With DFT-PBE, we obtain for CPb₃ (P4̄m2) a volume of 29.0 Å³ per atom.
With PET-OMat-S+D3(BJ) (machine-learned potential), we obtain for NaMgAs (P4/nmm) (uniaxial strain ε = -1% along [100]) a volume of 21.9 Å³ per atom. When unstrained NaMgAs (P4/nmm) is measured, the volume is 23.18 Å³/atom (diffraction).